Crystal & Space group & System & Functional & Remark & Result & measured \\
\hline
Ni$_3$Sn$_3$Si & No. 8 & - & PET-OMat-S (machine-learned potential) & - & ΔE$_f$ -0.21 eV/atom & - \\
TbNiSb & No. 216 & with the lattice vectors of ScNiSb & DFT-PBE & - & mean nearest-neighbour distance 2.650 Å; avg. NN distance at the Tb site (4 neighbors) 2.650 Å & - \\
HfNb$_3$N$_4$ & No. 187 & (10$\bar{1}$0)-plane biaxial strain: -2.25% & PET-OMAD-S (machine-learned potential) & - & cell volume per atom 10.4 A^3/atom & - \\
K$_3$CrF$_7$ & No. 127 & ↑↓↑↓ spin stacking of (100) planes & vdW-DF2 & - & calculated electronic band gap 0.22 eV & - \\
ordered Cd$_{1.5}$Mg$_{0.5}$SnO$_3$ & No. 99 & - & LAK & doubtful: it includes the strain energy of another functional's geometry & ΔE$_f$ -1.31 eV/atom & - \\
Pt3NiSi8 & Cmmm & at 5 GPa & DFT-PBEsol & - & lattice constant a 7.968 Å; lattice parameter b 11.20 Å; cell length c 3.984 Å; theoretical density 8.111 g cm⁻³; mean nearest-neighbour distance 2.382 Å; avg. NN distance at the Pt site (8 neighbors) 2.463 Å & - \\
tungsten silicide (WSi$_2$) & No. 225 & - & PET-OMAD-S (machine-learned potential) & - & cell volume per atom 16.5 A^3/atom & WSi2 (I4/mmm): volume = 13.48 Å³/atom (diffraction) \\
GdAs & Fm-3m & - & hybrid DFT (HSE06) & - & largest atomic spin magnetic moment 6.886 μ_B & - \\
Sr2HfSnO6 & I4/m & -2% uniaxial strain along [110] & DFT-PBE & - & calculated electronic band gap 3.97 eV & - \\
WAsBr & No. 164 & - & DFT-PBEsol & - & DOS within ~0.4 eV of E$_F$ 0.202 states/eV per atom & - \\
MgIn$_2$SiO$_6$ & No. 187 & - & DFT (LDA) & - & electron band mass 0.19 m_e & - \\
iron palladium (FePd) & No. 221 & - & rSCAN & not the ground state & DOS within ~0.2 eV of E$_F$ 1.078 states/eV per atom; average v$_F$ 3.672 10⁵ m/s; spin polarization near E$_F$ -72.71 %; largest atomic spin magnetic moment 3.428 μ_B & FePd (P4/mmm): ordered moment = 3.01 μB (for Fe, extrapolated from room temperature to 0 K, by neutron diffraction) \\
Bi2Te3-type indium sesquitelluride & - & (0001)-plane biaxial strain: +2.4% & DFT (LDA) & - & DOS within ~0.2 eV of E$_F$ 0.312 states/eV per atom & - \\
CsLiCoF4 & P4/mmm & at 1.5 GPa & PET-OMat-S+D3(BJ) (machine-learned potential) & - & cell volume per atom 15.9 A^3/atom & - \\
Ba$_2$CaWS$_6$ & No. 87 & (001)-plane biaxial strain: -1% & DFT-PBEsol & - & calculated minimum direct energy gap 0.449 eV & - \\
SnPtS$_4$ & No. 10 & - & mBJ & - & hole effective mass (harmonic mean over directions) 0.591 m_e & - \\